{"compound": "stillwellite-type BO5PPb", "system": "pressurized to 1.5 GPa", "method": "GGA-PBEsol", "volume [Å³/atom]": 11.7, "expt.": "BO5PPb (P3121) at ambient pressure: volume 11.55 Å³/atom (diffraction)"}
{"compound": "rhombohedral Au2Sb2Sn", "space_group": "#166", "method": "r²SCAN", "density of states within about 0.2 eV of the Fermi energy [states/eV per atom]": 0.442}